Calculated properties

We ran r2SCAN+U+rVV10 on CdI2-type manganese dioxide and found that its maximum local magnetic moment is 2.70 μB, its μ_0M_s is 1.11 T and its energy of the lowest non-ferromagnetic order relative to the ferromagnetic state is 1.2 meV per magnetic atom. As measured, MnO2 (P42/mnm) has an ordered moment of 2.34 μB (for Mn).

We ran r2SCANh on Mg3NiS4 (space group Pm-3m) and found that its computed bandgap is 2.06 eV.

When Cs2TcI6 (space group P-3m1) is calculated with r2SCAN+rVV10, the computed minimum direct band gap is 1.21 eV.

We ran PBE on ThCoSi (space group Immm) and found that its formation energy is -0.63 eV/atom.

We ran r²SCAN on Cs2AgCeBr6 (space group Fm-3m) and found that its computed minimum direct band gap is 1.11 eV.

We ran r²SCAN on W2NiB2 (space group Immm) and found that its formation energy is -0.46 eV/atom.

We ran r²SCAN on Zr2In3 (space group P4/m) and found that its total magnetic moment per atom is 0.00 μB per atom.

When Y2Au5In (space group R-3m) is calculated with r²SCAN, the formation energy is -0.74 eV/atom.